DFT results

* Al₅PAs₄ (#44): DFT (PBEsol) energy of formation -0.46 eV per atom
* CsCdBiBr₆ (#149): DFT-LDA energy of formation -1.28 eV per atom
* In₃Al₂N₄Sb (#44): HSE06 hybrid DFT energy of formation -0.23 eV per atom
* BaAu₄ZnIn (#119): HSE06 hybrid DFT energy of formation -0.43 eV per atom
* Ti₂TaGe (#225): MACE-MPA-0 (machine-learned potential) energy of formation -0.24 eV per atom
* Mg2C3 (Pnnm): DFT (PBEsol) energy of formation 0.18 eV per atom [lab value: formation enthalpy 79.5 kJ/mol (quoted from the NIST-JANAF tables)]
* B₄N₃P (#6): PET-OMat-S (machine-learned potential) energy of formation -0.60 eV per atom
* YHfAg₄ (#65): SCAN energy of formation -0.20 eV per atom